Calculated properties

[revTPSS] SrVN₂ (space group P4/nmm), at 20 GPa: mean atomic volume = 12 Å³ per atom
[WC] ordered Sn₀.₅Ge₀.₅Se (space group Pmn2₁), +1.6% biaxial strain in the (010) plane, other dimensions held: reciprocal of the direction-averaged inverse hole effective mass = 0.253 mₑ
[LDA] W₂MoReS₈ (space group Pmm2): density of states N(E) averaged over approximately EF ± 0.4 eV = 0.232 states/eV per atom
[GGA-PBE] RuCoNiSi₆ (space group P3m1), -1.5% biaxial strain in the (0001) plane: mean atomic volume = 14 Å³ per atom
[GGA-PBEsol] GaBCO, sheet: reciprocal of the direction-averaged inverse hole effective mass = 0.391 mₑ
[GGA-PBE] V₄CN₃ (space group Cmmm): density of states N(E) averaged over approximately EF ± 0.2 eV = 0.769 states/eV per atom, GH = 163.8 GPa, polycrystalline Young's modulus (Hill) = 416.6 GPa, Poisson's ratio (Voigt–Reuss–Hill average) = 0.272, polycrystalline longitudinal sound velocity = 9.286 km s⁻¹, polycrystalline shear wave velocity = 5.198 km s⁻¹
[PBE+D3(BJ)] BaCd2P2 (space group P-3m1), -1.6% biaxial strain in the (0001) plane: calculated electronic band gap = 0.7 eV; vs measured: unstrained BaCd2P2 (P-3m1): band gap = 1.46 eV (powder, photoluminescence)
[PET-MAD-S 1.6 (machine-learned potential)] In₃AsSb₂ (space group Imm2) (remark: without LO-TO splitting): ω_max(Γ) = 208 cm-1
[r2SCAN+rVV10] MoReTe₄ (space group P-6m2): mean atomic volume = 26 Å³ per atom
[GGA-PBE] Ge2HfTiO6 (space group Pmm2): theoretical density = 5.745 g/cm³, average nearest-neighbor distance = 1.962 Å, unit-cell edge length a = 3.909 Å, b = 7.739 Å, c-axis lattice parameter = 4.467 Å, average distance from the Ge site to its 8 nearest neighbors = 2.584 Å
[HSEsol] β-HgS (space group F-43m): calculated lowest direct band-gap energy E_dir = 0.290 eV; vs measured: HgS (F-43m): optical gap = 0.54 eV (film, absorption edge from transmission and reflection)
[r²SCAN] Fe₂IrPd (space group P4/mmm), -0.8% biaxial strain in the (001) plane: calculated electronic band gap = 0.0 eV
[MACE-MPA-0 (machine-learned potential)] CoFe₃B₂ (space group Fmm2): mean atomic volume = 9 Å³ per atom
[GGA-PBEsol] In₂GaPAs₂ (space group Imm2) (remark: doubtful: it includes the strain energy of another functional's geometry): enthalpy of formation = -0.2 eV/atom
[r²SCAN] SnCSi₂O₈ (space group Imm2) (remark: doubtful): reciprocal of the direction-averaged inverse hole effective mass = 1.729 mₑ
[PBE+D3] CuZnSn2O6 (space group R3), at 16 GPa: total DOS at the Fermi energy = 0.456 states/eV per atom, spin polarization P close to the Fermi level = -100 %, maximum spin magnetic moment on a single atom = 0.636 μ_B